DFT results

## MgNiS4 [P21/c]
r²SCAN results
density: 3.41 g/cm³
energy above competing phases: 26 meV/atom
cohesive energy: 3.78 eV/atom

## Li3Mg2Hg2 [R-3m]
r²SCAN results
volume: 19.2 Å³/atom

## Ba6EuS7 [R-3]
GGA-PBE results
magnetic moment: 0.50 μB/atom

## Ti5B6H6 [P-6m2]
GGA-PBE results
density: 4.18 g/cm³
energy above competing phases: 99 meV/atom
cohesive energy: 5.20 eV/atom
states at Fermi level: 0.28 per eV per atom

## CuMnF4 [P2/c]
r2SCAN+U results
density: 4.48 g/cm³
energy above competing phases: -1 meV/atom

## FeRhPtCu [P4mm]
r²SCAN results
formation energy: -0.21 eV/atom

## ordered Hg0.5Zn0.5Te [I-42d]
PBEsol, Reuss's bound at 300 K results
Reuss bulk modulus at 300 K by PBEsol: 44.5 GPa

## Tl2TeCl4 [I4/mmm]
r²SCAN results
density: 4.96 g/cm³
energy above competing phases: 47 meV/atom
cohesive energy: 2.58 eV/atom

## TiSn2O4 [P21/c]
r2SCAN+rVV10 results
density: 5.45 g/cm³
cohesive energy: 5.56 eV/atom

## Cs6AlSb3 [P21/m]
r2SCAN+rVV10 results
formation energy: -0.64 eV/atom

## SrHfO3 [R-3c]
r²SCAN results
electronic permittivity by r2SCAN: 4.08

## K2AuCrF6 [P-3m1]
r2SCAN with spin-orbit coupling in second variation results
orbital moment of the most magnetic atom in r2SCAN: -0.022 μB

## CsZnSb [P-6m2]
r2SCAN+rVV10 results
formation energy: -0.51 eV/atom

## VTcCl4F2 [C2/m]
r2SCAN+U results
calculated band gap: 0.47 eV

## PbSiF6 [R-3m]
r²SCAN results
shear modulus: 27 GPa
Young's modulus: 72 GPa

## Lu3Hf2Bi3 [P63/mcm]
r²SCAN results
density: 12.48 g/cm³
energy above competing phases: 196 meV/atom
cohesive energy: 4.56 eV/atom
states at Fermi level: 0.51 per eV per atom

## half-Heusler NbCoSb [F-43m]
r²SCAN results
largest atomic moment: 0.62 μB
magnetisation: 0.22 T
size of the spin polarisation at Fermi level: 92 %
lead of parallel spins over the best other order: 21 meV per magnetic atom

## PtSnSe [Pca21]
GGA-PBE results
volume: 21.5 Å³/atom

## Ra3Ho4O9 [R32]
r²SCAN results
density: 8.91 g/cm³
energy above competing phases: -29 meV/atom

## Co3Sn2S2 [R-3m]
GGA-PBE results
bulk modulus: 102 GPa

## PbMoCl6 [C2]
r2SCAN+U+rVV10 results
volume: 27.7 Å³/atom

## VBeSi [Pnma]
r²SCAN results
formation energy: -0.36 eV/atom

## Sr4As2O [I4/mmm]
r²SCAN results
formation energy: -1.85 eV/atom

## CsFeF6 [R-3]
r2SCAN+U results
density: 3.77 g/cm³
energy above competing phases: -73 meV/atom

## Sc2O2(SO4) [I222]
PBE0 results
calculated least direct gap: 6.82 eV
density: 3.53 g/cm³
energy above competing phases: 86 meV/atom

## LiMnScF7 [Cc]
r2SCAN+U results
remark: the magnetic order is undecided
magnetic moment: 0.40 μB/atom

## Sc2FeRh5B2 [P4/mbm]
r²SCAN results
magnetic moment: 0.47 μB/atom
measured: saturation moment per atom 0.33 μB (ordered Ti3Co5B2 type, maximum measured value)

## Si2IBr4 [P-1]
HSE results
calculated band gap: 3.42 eV

## Li3Cr2O5 [P1]
r2SCAN+U results
remark: the magnetic order is undecided
largest atomic moment: 2.31 μB
magnetisation: 0.00 T
lead of parallel spins over the best other order: -1 meV per magnetic atom

## SrPd3O4 [Pm-3n]
GGA-PBE results
formation energy: -1.13 eV/atom

## Sr2MnTeO6 [P21/c]
HSE results
magnetic moment: 0.00 μB/atom

## Na3Fe2S4 [Cmmm]
GGA-PBEsol results
volume: 20.5 Å³/atom
measured: Na3Fe2S4 (Pnma): volume 21.00 Å³/atom (diffraction)